First-principles data

Formula; Space group; System; Functional; Remark; Result; measured
GaAlN2; Pmn21; -; DFT-r2SCAN; doubtful; harmonic average of the effective mass of holes over crystal directions 0.848 m₀; -
InGaS2; P-3m1; -; PBEsol+D3; -; harmonic average of the effective mass of holes over crystal directions 0.287 m₀; -
rhombohedral LaLuAl₂O₆; R32, rhombohedral; -; LAK; doubtful; harmonic average of the effective mass of holes over crystal directions 0.995 m₀; -
trigonal In₃GaSe₂S₂; P3m1, trigonal; +3% biaxial strain in the (0001) plane, other dimensions held; PBE+D3(BJ); -; "harmonic average of the effective mass of holes over crystal directions 0.342 m₀; strain energy Es 12.32 meV atom⁻¹; direction-averaged in-plane stress σip (positive for tension) 2.522 GPa"; -
monoclinic Ba₂LaNbO₆; C2/m, monoclinic; -1.6% biaxial strain in the (010) plane; AM05; -; harmonic average of the effective mass of holes over crystal directions 1.528 m₀; -
defect chalcopyrite cadmium gallium selenide; -; -1.5% biaxial strain in the (001) plane; DFT-PBE; -; "harmonic average of the effective mass of holes over crystal directions 0.299 m₀; strain energy Es 1.762 meV atom⁻¹; direction-averaged in-plane stress σip (positive for tension) -0.631 GPa"; -
MgZn4O5; P3m1; +1% uniaxial strain along [1-100]; DFT-PBEsol; -; "harmonic average of the effective mass of holes over crystal directions 0.702 m₀; strain energy Es 0.411 meV atom⁻¹; uniaxial stress (tension positive) 1.211 GPa"; -
trigonal TiZrS₄; P3m1, trigonal; +1.5% uniaxial strain along [11-20], other dimensions held; WC; doubtful: the gap is so narrow that the bands may be inverted; harmonic average of the effective mass of holes over crystal directions 0.558 m₀; -
trigonal HfZrSiO₆; P3m1, trigonal; -; DFT-PBE; doubtful; harmonic average of the effective mass of holes over crystal directions 1.352 m₀; -
ScCu2AlO4; C2/m; -; PBEsol+U; doubtful; harmonic average of the effective mass of holes over crystal directions 3.687 m₀; -
In2AlGaO6; R3; at 9 GPa; DFT-PBEsol; -; harmonic average of the effective mass of holes over crystal directions 1.647 m₀; -
orthorhombic zinc silicon nitride; Pna2₁, orthorhombic; at 10 GPa; DFT-PBEsol; doubtful; harmonic average of the effective mass of holes over crystal directions 1.208 m₀; -
rhombohedral TiSi₃C₄; R3m, rhombohedral; -; GFN1-xTB (tight binding); -; "harmonic average of the effective mass of holes over crystal directions 1.185 m₀; Voigt–Reuss–Hill shear modulus 92.59 GPa; E_VRH 239.1 GPa; C11 365.9 GPa; C12 130.0 GPa"; -
2H-WS2; P63/mmc; -2.25% uniaxial strain along [11-20]; LAK; -; harmonic average of the effective mass of holes over crystal directions 0.670 m₀; WS2 (single layer, P63/mmc): hole mass = 0.4 m_e (monolayer, film, 110 K, ARPES)
tetragonal CdMgZn₂Se₄; P4̄2m, tetragonal; -; DFT-PBEsol; -; harmonic average of the effective mass of holes over crystal directions 0.260 m₀; -
orthorhombic LiGaSiO₄; I2₁2₁2₁, orthorhombic; at 3 GPa; DFT-PBEsol; doubtful; harmonic average of the effective mass of holes over crystal directions 6.125 m₀; -